Benchmark for CuTe2 (Pa-3)

### Band gap
| source | value | notes |
|---|---|---|
| lab | 0 eV | a metal, no gap |
| r²SCAN | 0.00 eV | calculated |
| r2SCAN+D4 | 0.00 eV | calculated |
| rev-vdW-DF2 | 0.00 eV | calculated |
| LDA | 0.00 eV | calculated |
| HSE06 | 0.00 eV | calculated |

### Superconducting temperature
| source | value | notes |
|---|---|---|
| lab | 1.3 K | roughly, by transport and specific heat, on a single crystal |
| r2SCAN, by Allen and Dynes formula | 1.8 K | calculated |
| r²SCAN | 1.6 K | calculated |
| PBEsol + spin-orbit coupling, by McMillan's formula | 0.75 K | calculated |
| anisotropic Eliashberg theory in PBEsol | 1.1 K | calculated |
| PBEsol + spin-orbit coupling, by Allen and Dynes formula | 0.77 K | calculated |
| PBEsol + spin-orbit coupling | 0.66 K | calculated |
| r2SCAN, by McMillan's formula | 1.8 K | calculated |
| isotropic Eliashberg theory in PBEsol | 1 K | calculated |

### Debye temperature
| source | value | notes |
|---|---|---|
| lab | 210 K | calorimetric, low-temperature specific heat |
| r²SCAN | 202 K | calculated |

### Electron-phonon coupling
| source | value | notes |
|---|---|---|
| lab | 0.5 | by McMillan's formula, from Tc and the Debye temperature |
| PBEsol + spin-orbit coupling | 0.49 | calculated |
| linear response in PBEsol | 0.54 | calculated |
| r²SCAN | 0.61 | calculated |

### Lattice constant a
| source | value | notes |
|---|---|---|
| lab | 6.605 Å | - |
| lab | 6.605 Å | pyrite, synthesized under high pressure |
| lab | 6.6 Å | - |
| PBE | 6.654 Å | calculated |